- ordered Ge0.75Si0.25O2 (C2/m, #12), ε_[100] = -0.8%, uniaxial: rigid-ion Morse (force field) average volume per atom 9.1 Å3/atom
- Pb3Sn2S7 (I4/mmm, #139): PET-OMat-S (machine-learned potential) E_form -0.22 eV atom⁻¹
- W2MoReS8 (Pmm2, #25), biaxial ε∥ = +1.5%, (010) plane: GFN1-xTB (tight binding) (remark: doubtful: it relaxed to a cell whose proportions differ from the given one's by over 8%) average volume per atom 17.7 Å3/atom
- W2RuAl5 (P4/mmm), +3.38% shear strain between [100] and [001]: PBE D(E) averaged from about 0.2 eV below to about 0.2 eV above EF 0.561 states/eV per atom
- BaPSe3 (P21/c, #14), ε_[001] = -0.8%, uniaxial: HSE06@PBE theoretical Eg^dir 3.054 eV
- silicon-III, biaxial ε∥ = -1.5%, (001) plane: PBE theoretical band-gap energy 0.00 eV [measured: unstrained Si (Ia-3): band gap 0.03 eV (far-infrared transmission)]
- ZnCuTe2 (P4/mmm, #123): PBEsol theoretical band-gap energy 0.00 eV
- SrCdPCl (Pmm2, #25): r2SCAN (remark: doubtful: so small a gap may close between the k-points) theoretical band-gap energy 0.04 eV
- CuInTe2 (I-42d): WC (remark: doubtful: the gap is so narrow that the bands may be crossed or inverted) theoretical band-gap energy 0.07 eV [measured: band gap 0.96 eV (approximate)]
- VMnAs (P4/nmm, #129): PBE D(E) averaged from about 0.2 eV below to about 0.2 eV above EF 1.078 states/eV per atom, spin polarization P close to the Fermi level -3.36 %, largest single-site spin moment (m_max) 2.548 μ_B
- Zn4InScO7 (P63/mmc, #194), +3% (0001) biaxial strain, out-of-plane dimension fixed: PBE theoretical Eg^dir 1.071 eV
- NbMoAl4 (F222): LDA D(E) averaged from about 0.2 eV below to about 0.2 eV above EF 0.836 states/eV per atom
- K2FeF5 (C2/m, #12): PBE+U average volume per atom 15.9 Å3/atom [measured: volume 15.10 Å³/atom (296 K, diffraction)]
- rutile titanium dioxide: GW (G₀W₀@PBE) theoretical band-gap energy 3.18 eV [measured: band gap 3.0 eV (rutile, bulk)]
- BaCa2Ti3O9 (Cmmm, #65), pressure: 6 GPa: PBE average volume per atom 11.8 Å3/atom
- Cr4GaAlC2 (P-6m2), -0.5% biaxial strain in the (0001) plane: PBE D(E) averaged from about 0.2 eV below to about 0.2 eV above EF 0.831 states/eV per atom, E_strain 0.598 meV per atom, mean in-plane stress σ∥ (positive = tensile) -1.831 GPa